DFT results

hexagonal AlInCu<sub>6</sub> [P-6m2] by HSE06 → calculated band gap 0.0 eV
orthorhombic LaIBr<sub>2</sub> [Cmc2<sub>1</sub>], +2% axial strain along [100] at fixed cross-section by HISS → calculated smallest direct gap 4.154 eV
cubic CuPd<sub>2</sub>Cd [Fm-3m], at the lattice parameters of ZnPd<sub>2</sub>Cu by PBEsol → density of states within about 0.2 eV of the Fermi level 0.194 states/eV per atom, mean Fermi velocity 9.319 10⁵ m/s
trigonal TiHf<sub>2</sub>Te<sub>6</sub> [P-3m1] by HSE06+D3(BJ) → volume 27 Å³ per atom
trigonal Zr<sub>3</sub>SeTe<sub>5</sub> [P3m1], biaxial ε<sub>∥</sub> = -1.6%, (0001) plane by mBEEF → density of states within about 0.2 eV of the Fermi level 0.238 states/eV per atom
rhombohedral NiRaBr<sub>6</sub> [R-3m] by HSE06 (remark: doubtful) → calculated smallest direct gap 0.709 eV
LiNbO3-type MgTiO3 [R3c] by N12 → elastic Debye temperature 703.1 K; vs observed: MgTiO3 (R-3): Debye temperature 687 K (from elastic constants, from the density and sound velocities measured by Liebermann)
monoclinic ZnLi<sub>2</sub>SiS<sub>2</sub>Te<sub>2</sub> [C2] by B3LYP → calculated smallest direct gap 2.984 eV, shear modulus (Hill average) 20.16 GPa, Young's modulus (Hill average) 50.99 GPa, Poisson's ratio (Hill average) 0.264, longitudinal speed of sound in a polycrystal 4.170 km/s, transverse speed of sound in a polycrystal 2.360 km/s
tetragonal PtNiCu<sub>2</sub> [P4/mmm], at the lattice parameters of Cu<sub>2</sub>NiCo by PBEsol → magnetic moment 0.0 μB per atom
orthorhombic PNO [I2<sub>1</sub>2<sub>1</sub>2<sub>1</sub>] by AFQMC → cohesive energy 4.936 eV/atom
bismuthinite (bismuth sulphide) by rVV10 → calculated band gap 1.2 eV; vs observed: band gap 1.3 eV (orthorhombic)
NbAs2 [C2/m], +1.5% biaxial strain in the (100) plane by HISS+SOC → volume 18 Å³ per atom; vs observed: unstrained NbAs2 (C2/m): volume 18.01 Å³/atom (295 K, diffraction)
monoclinic AlGaInAs<sub>3</sub> [Cc] by LDA (remark: doubtful: it includes the strain energy of another functional's geometry) → formation energy -0.3 eV per atom
BeZnSe2 [I-42d] by PET-MAD-S 1.6 (machine-learned potential) → mean lattice thermal conductivity at 300 K 17.79 W/(m K), lattice thermal conductivity across the c axis at 300 K 18.04 W/(m K), lattice thermal conductivity along the c axis at 300 K 17.30 W/(m K), mean lattice thermal conductivity at 300 K with a single isotope of each element 19.27 W/(m K)
tetragonal CuPt<sub>2</sub>W [P4/mmm], biaxial ε<sub>∥</sub> = -0.75%, (100) plane by rev-vdW-DF2 → density of states within about 0.2 eV of the Fermi level 0.461 states/eV per atom, mean Fermi velocity 5.416 10⁵ m/s, energy relative to the unstrained cell 2.235 meV/atom, mean in-plane stress, positive in tension -3.263 GPa
MnCo2Sn3 [Cmmm], +1% biaxial strain in the (100) plane by r2SCAN (remark: doubtful: the cells may be in different spin or electronic states, so their differences needn't come from the stated change) → energy relative to the unstrained cell 2.565 meV/atom, mean in-plane stress, positive in tension -0.935 GPa
Bi4SSeTe4 [Cm] by SevenNet-0+D3(BJ) (machine-learned potential) → volume 31 Å³ per atom
NiAs-type niobium(II) sulfide, +1% axial strain in the [1-100] direction by MACE-MPA-0 (machine-learned potential) → energy relative to the unstrained cell 0.705 meV/atom, uniaxial stress, positive in tension 1.449 GPa
orthorhombic BaAsF [Cmcm], biaxial ε<sub>∥</sub> = -1%, (001) plane by PBEsol → lowest optical phonon at the zone centre (negative if imaginary) 83.60 cm⁻¹
tetragonal Mg<sub>2</sub>Na<sub>2</sub>AsSb [P4mm] by PBEsol → elastic constant C13 17.55 GPa, elastic constant C33 58.99 GPa, elastic constant C44 14.63 GPa, Poisson's ratio (Hill average) 0.255, longitudinal speed of sound in a polycrystal 4.169 km/s, transverse speed of sound in a polycrystal 2.391 km/s
B2NP [P3m1], +1% biaxial strain in the (10-10) plane by PET-OMAD-S (machine-learned potential) → energy relative to the unstrained cell 3.044 meV/atom, mean in-plane stress, positive in tension 5.474 GPa
rhombohedral Ga<sub>5</sub>PAs<sub>3</sub>Sb [R3m], +2.25% axial strain in the [11-20] direction by GFN1-xTB (tight binding) → energy relative to the unstrained cell 2.621 meV/atom, uniaxial stress, positive in tension 1.552 GPa
tetragonal ZnPd<sub>2</sub>MgBa [I-4m2] by HSE06 (remark: doubtful: it includes the strain energy of another functional's geometry) → formation energy -0.6 eV per atom
monoclinic Al<sub>3</sub>ScN<sub>4</sub> [Pm], biaxial ε<sub>∥</sub> = +2%, (100) plane by PBEsol on HSE06 bands+SOC → electron mobility at 300 K (mean over directions) 378.0 cm²/(V s), electron mobility at 300 K (in the strained plane, on average) 469.3 cm²/(V s), electron mobility at 300 K (normal to the strained plane) 195.4 cm²/(V s), hole mobility at 300 K (mean over directions) 23.88 cm²/(V s), hole mobility at 300 K (in the strained plane, on average) 10.92 cm²/(V s), hole mobility at 300 K (normal to the strained plane) 49.80 cm²/(V s)